Simulation summary

## Pt3TeSe3S2 (Cm), under biaxial strain of -4.5% in the (010) plane
optB86b-vdW results
D(E) averaged from about 0.2 eV below to about 0.2 eV above EF: 0.247 states/eV per atom

## Sn2Cd2Sr (P2_1/m)
PBEsol results
θD from the mean sound velocity: 187.3 K

## In3PAsSb (P3m1)
PET-OMAD-S+D3(BJ) (machine-learned potential) results
elastic stiffness constant C44: 18.65 GPa
Hill-averaged Poisson ratio: 0.327
calculated Vickers hardness (empirical relation): 3.276 GPa
longitudinal wave velocity of the polycrystalline aggregate: 3.888 km s⁻¹
speed of sound (shear waves, polycrystal): 1.970 km s⁻¹
θD from the mean sound velocity: 215.7 K

## Cu3Au-type Pt3Zr
HSE06 results
theoretical E_gap: 0.00 eV

## L12 FePd3 (Pm-3m), at 7.5 GPa
HSE06 results
atomic volume: 14.0 Å³/atom

## AgNb5 (Cmmm), -0.8% uniaxial strain parallel to [001]
TASK results
D(E) averaged from about 0.2 eV below to about 0.2 eV above EF: 0.856 states/eV per atom

## K2Te5 (C2/m)
PBEsol results
atomic volume: 36.0 Å³/atom

## Ta3Hf3Si4 (Amm2), -1% uniaxial strain parallel to [100]
r2SCAN results
D(E) averaged from about 0.2 eV below to about 0.2 eV above EF: 0.280 states/eV per atom
energy difference ΔE with respect to the unstrained lattice: 1.155 meV atom⁻¹
uniaxial stress σ (positive in tension): -1.998 GPa

## BTe (Fmm2)
r2SCAN results
photon energy at which the absorption coefficient reaches 10 μm⁻¹: 3.158 eV
R at 589 nm: 27.44 %
refractive index n (λ = 589 nm): 3.200
absorption index k at 589 nm: 0.000
refractive index n (λ = 193 nm): 1.864
absorption index k at 193 nm: 2.685

## L12 trinickel aluminide, -0.8% uniaxial strain parallel to [111]
PET-OMat-S (machine-learned potential) results
atomic volume: 11.2 Å³/atom

## SnLi2GeSe4 (I-42m)
HSE06 results
CBM effective mass: 0.25 m_e

## CuAl2-type iron distannide, +1.5% shear, axes [100] and [001]
PET-OMat-S (machine-learned potential) results
energy difference ΔE with respect to the unstrained lattice: 0.606 meV atom⁻¹
shear stress σs: 0.663 GPa

## CuZnGa2In2O8 (Pm), +2% uniaxial strain parallel to [010]
r2SCAN results
cell parameter a: 5.746 Å
b: 3.431 Å
lattice parameter c: 8.517 Å
ρ_calc: 6.336 g/cm3
mean nearest-neighbor separation: 1.972 Å
d_min(O–first shell): 1.918 Å

## CsCl-type nickel oxide
r2SCAN+SOC results
remark: not the ground state
net magnetization: 1.00 μB/atom

## Li2V2Se3S (P3m1), on the lattice of Li2Nb2Se3S
HSE06 results
theoretical Eg (direct): 0.234 eV

## PbCaSn2O6 (P4/mmm)
PBEsol+D3 results
formation energy from the elements: -1.87 eV per atom

## Al5RhNiCo2Ru (Amm2)
PBEsol results
formation energy from the elements: -0.73 eV per atom

## In2Co (Fddd)
PET-OMat-S (machine-learned potential) results
atomic volume: 18.7 Å³/atom
expt.: volume = 18.46 Å³/atom (diffraction)

## Fe2Nb2Sc2SiGe3 (Cm), under biaxial strain of +1.5% in the (100) plane
PBEsol results
D(E) averaged from about 0.2 eV below to about 0.2 eV above EF: 0.721 states/eV per atom
energy difference ΔE with respect to the unstrained lattice: 5.675 meV atom⁻¹
average in-plane stress (tensile positive): 3.808 GPa

## V5Pd (P4/mmm)
OFR2 results
D(E) averaged from about 0.2 eV below to about 0.2 eV above EF: 1.080 states/eV per atom

## Cu3Ni2Co2 (Imm2), under an applied pressure of 16 GPa
vdW-DF2 results
net magnetization: 0.53 μB/atom

## NiSeO3 (nickel selenite) (Pnma), under biaxial strain of -1.5% in the (001) plane
HSE06 results
remark: not the ground state
directionally averaged hole effective mass (harmonic mean): 2.580 m_e
maximum local spin moment: 1.765 μB
energy difference ΔE with respect to the unstrained lattice: 2.817 meV atom⁻¹
average in-plane stress (tensile positive): -2.790 GPa
expt.: unstrained NiSeO3 (Pnma): ordered moment = 2.11 μB (for Ni, 2.3 K, neutron powder diffraction)

## CrAs2 (chromium diarsenide) (Pnn2)
N12 results
net magnetization: 0.00 μB/atom

## InSiGe2C3N (Pm), on the lattice of GaSiGe2C3N
LDA results
directionally averaged hole effective mass (harmonic mean): 0.615 m_e